I3 In1 Sr1 (No. 63) by r2SCAN+rVV10 -> net magnetic moment μ 0.00 μB per atom
Pt1 Si2 Zr2 (No. 71), (121) surface plane by DFT-r2SCAN -> surface formation energy 1.84 J/m^2
Al5 La9 S21 (No. 173) by DFT-HSE06 -> net magnetic moment μ 0.00 μB per atom
K3SiTe3 (C2/m) by r2SCAN+rVV10 -> average volume per atom 36.6 Å^3/atom [measured: volume = 37.13 Å³/atom (diffraction)]
Ir1 Ni2 V1 (No. 123), (111) surface plane, no spin by DFT-PBEsol -> work function φ 5.29 eV
Au5 Sr1 (No. 191) by DFT-r2SCAN -> shear modulus 27 GPa, modulus of elasticity 75 GPa
Si2 Ti3 (No. 127) by r2SCAN+rVV10 -> average volume per atom 15.1 Å^3/atom
Ag3 Na1 Te4 Ti1 (No. 215) by DFT-HSE06 -> calculated bandgap energy 1.85 eV